Computed values

## ferroelectric LiNbO3 [R3c], Ga substituting for Li, 1 in 8
DFT-HSE06 results
remark: doubtful: the moment doesn't fit the electron count, so bands are partly filled on this k-mesh
computed largest energy gap near the Fermi level: 4.319 eV
computed HOMO-LUMO energy gap ΔEHL: 0.000 eV
net μ_spin per cell: 0.750 μ_B
max. atomic spin moment ms: 0.193 μ_B
lab value: undoped LiNbO3 (R3c): band gap = 3.97 eV (optical absorption edge)

## mercury tin arsenide HgSnAs2 [No. 122], neutral Hg-on-As antisite defect, 32-atom supercell, referenced to the pure elements
DFT-PBEsol results
formation energy E_f: 0.72 eV

## ordered In0.625Ga0.375N [No. 6]
DFT-PBEsol results
computed HOMO-LUMO energy gap ΔEHL: 0.177 eV

## chromium niobium molybdenum nitride Cr2NbMoN4 [No. 156], neutral Cr vacancy defect (site 2 of 2), 32-atom supercell, referenced to the pure elements
DFT-r2SCAN results
remark: doubtful: the cells may be in different spin or electronic states, so their differences needn't come from the stated change
formation energy E_f: -1.58 eV